First-principles data

HSE gives orthorhombic CdP2 (+2% (100) biaxial strain) a unit-cell edge length a of 9.781 Å, a lattice parameter b of 5.547 Å, a lattice parameter c of 5.304 Å, a D_calc of 4.024 g/cm3, a mean nearest-neighbor separation of 2.306 Å and a minimum first-shell distance around Cd of 2.572 Å. In experiments on CdP2 (Pna21), a = 9.9, b = 5.408, c = 5.171 Å (diffraction, on the paper's own axes). In experiments on unstrained CdP2 (α, Pna21), the density is 4.18 g/cm³ (single crystal, X-ray).

r²SCAN predicts that tetragonal Ir2GaB2 [No. 139] has a unit-cell edge length a of 3.095 Å, a lattice parameter c of 12.00 Å, a D_calc of 13.75 g/cm3 and a mean nearest-neighbor separation of 2.261 Å.